Calculated properties

When the (110) face of cubic Fr2NaFeCl6 (francium sodium iron chloride) in Fm-3m (14.6 Å slab) is calculated with GGA-PBEsol, the magnetic moment is 0.50 μB/atom.
We ran DFT-LDA on a two-dimensional structure of CdCl2-type CoCl2 (N = 2 layers) and found that its magnetic moment is 1.00 μB/atom.
When orthorhombic Co3B (cobalt boride) in Pnma is calculated with SCAN+rVV10, the magnetic moment is 1.04 μB/atom. As measured, it has a net moment of 0.825 μB/atom (at a low temperature, on a bulk sample).
We ran r2SCAN meta-GGA on tetragonal PrFe2Si2 (praseodymium iron silicide) in I4/mmm (remark: doubtful: it relaxed to a cell whose proportions differ from the given one's by over 8%) and found that its magnetic moment is 1.43 μB/atom.
When cubic NbCo4Ag intermetallic in F-43m is calculated with r2SCAN meta-GGA, the magnetic moment is 0.97 μB/atom.
We ran r2SCAN meta-GGA on Co3Ga2SnGe in C2/c and found that its magnetic moment is 0.23 μB/atom.
We ran DFT-LDA on the (101) face of tetragonal Co2Cu2Al intermetallic in I4/mmm (8.2 Å slab) and found that its magnetic moment is 0.38 μB/atom.
When trigonal Mn2Ga2Se5 (manganese gallium selenide) in P-3m1 is calculated with optB86b-vdW (remark: not the ground state), the magnetic moment is 1.05 μB/atom.
When TiGa3O6 in R3 is calculated with rVV10, the magnetic moment is 0.10 μB/atom.
When the (101) surface of YMn2Ga4 in I4/mmm (8.0 Å film) is calculated with GGA-PBEsol, the magnetic moment is 0.72 μB/atom.
We ran AM05 on the (10-10) face of trigonal RbFeMo2O8 (rubidium iron molybdenum oxide) in P-3 (4.9 Å slab) (remark: not the ground state) and found that its magnetic moment is 0.25 μB/atom.
When a (110) film of EuIn4 (about 9 Å thick, with Tl for the outermost In) is calculated with HSE06 hybrid DFT, the magnetic moment is 1.42 μB/atom.
We ran HSE12s on tetragonal Co2PtNi intermetallic in I4/mmm and found that its magnetic moment is 1.42 μB/atom.
When monoclinic CaMnIrO4 (calcium manganese iridium oxide) in P2/m is calculated with r²SCAN+SOC, the magnetic moment is 0.57 μB/atom.
We ran GGA-PBEsol on triclinic MnPt2Ni4 intermetallic in P-1 and found that its magnetic moment is 0.93 μB/atom.
When the (100) face of monoclinic Fe4ZnGa intermetallic in C2/m (3.5 Å slab) is calculated with r2SCAN meta-GGA, the magnetic moment is 2.00 μB/atom.
When the (110) face of tetragonal Fe3Al5 intermetallic in P4/mmm (8.3 Å slab) is calculated with r2SCAN meta-GGA (remark: doubtful), the magnetic moment is 0.41 μB/atom.
We ran r2SCAN meta-GGA on a (11-20)-oriented slab of ScCu4P2 (scandium copper phosphide) (roughly 8 angstroms thick, using the ordered phase's crystallographic axes, outermost copper atoms replaced by cobalt) and found that its magnetic moment is 0.49 μB/atom.
When a two-dimensional structure of 1T-CrTe2 (1 layer thick) is calculated with r²SCAN+rVV10, the magnetic moment is 0.84 μB/atom.
When the (100) face of orthorhombic Ni3Cu intermetallic in Imm2 (6.1 Å slab) is calculated with HSE06 hybrid DFT, the magnetic moment is 0.69 μB/atom.
When a sheet of MnCo2Se6 in C2/m (1 layer) is calculated with DFT-LDA, the magnetic moment is 0.30 μB/atom.
When the (100) surface of Mn4GaAl5 in C2/m (17.7 Å film) is calculated with GGA-PBEsol, the magnetic moment is 0.81 μB/atom.
We ran r2SCAN meta-GGA on tetragonal VRu3Si2 (vanadium ruthenium silicide) in P4/mmm (remark: doubtful) and found that its magnetic moment is 0.19 μB/atom.
When the (100) face of tetragonal CoAu8 intermetallic in I4/mmm (17.4 Å slab) is calculated with r2SCAN meta-GGA (remark: not the ground state), the magnetic moment is 0.24 μB/atom.